DFT results

Within r²SCAN, Cu$_{2}$HfGa (P6$_{3}$/mmc, hexagonal) is found to have a mean atomic volume of 14.8 Å^3/atom. Ag$_{4}$TiIr$_{3}$(SO$_{4}$)$_{8}$ (P$\bar{1}$, triclinic) was studied in r2SCANh, where its mean atomic volume equals 12.7 Å^3/atom. Co23B6 (Fm-3m) was studied in r²SCAN, where its mean atomic volume equals 9.6 Å^3/atom. Experiment gives it a volume of 9.87 Å³/atom (diffraction). Within HSE06, LaAs$_{2}$P$_{3}$ (P2$_{1}$/m, monoclinic) is found to have a mean atomic volume of 22.2 Å^3/atom. Within r²SCAN, RbAgZrS$_{3}$ (Cmcm, orthorhombic) is found to have a mean atomic volume of 24.2 Å^3/atom. Within r²SCAN, BaPdF$_{4}$ (I4/mcm, tetragonal) is found to have a mean atomic volume of 17.3 Å^3/atom. orthorhombic CaGe$_{2}$O$_{5}$ was studied in HSE06, where its mean atomic volume equals 10.9 Å^3/atom. As measured, CaGe2O5 (P1) has a volume of 11.28 Å³/atom (diffraction). CuHg$_{2}$InSe$_{4}$ (Cm, monoclinic) was studied in r2SCAN+rVV10, where its mean atomic volume equals 26.4 Å^3/atom.